derived from a Pourbaix diagram (r2SCAN+U, with tabulated energies of ions and oxides) predicts that MnNb2O7 [C2/c] has a largest driving force per Mn atom to decompose in water at pH 0 from 1.23 to 1.8 V of 1.15 eV. derived from a Pourbaix diagram (r2SCAN+U, with tabulated energies of ions and oxides) gives MnSn2O6 [P42/mnm] a largest driving force per Mn atom to decompose in water at pH 0 from 1.23 to 1.8 V of 1.00 eV. derived from a Pourbaix diagram (r2SCAN+U, with tabulated energies of ions and oxides) predicts that MnSnO4 [P-421m] has a largest driving force per Mn atom to decompose in water at pH 0 from 1.23 to 1.8 V of 0.98 eV. derived from a Pourbaix diagram (r2SCAN+rVV10, with tabulated energies of ions and oxides) gives MnTaO4 [P-1] a largest driving force per Mn atom to decompose in water at pH 0 from 1.23 to 1.8 V of 1.43 eV. derived from a Pourbaix diagram (r2SCAN+U, with tabulated energies of ions and oxides) gives BiMnAsO6 [P312] a largest driving force per Mn atom to decompose in water at pH 0 from 1.23 to 1.8 V of 0.67 eV. derived from a Pourbaix diagram (r2SCAN, with tabulated energies of ions and oxides) predicts that BiMnNbO6 [P312] (pH: 0) has a largest driving force per Mn atom to decompose in water at pH 0 from 1.23 to 1.8 V of 0.97 eV. derived from a Pourbaix diagram (r2SCAN+U, with tabulated energies of ions and oxides) gives MnWO5 [P-1] a largest driving force per Mn atom to decompose in water at pH 0 from 1.23 to 1.8 V of 1.16 eV.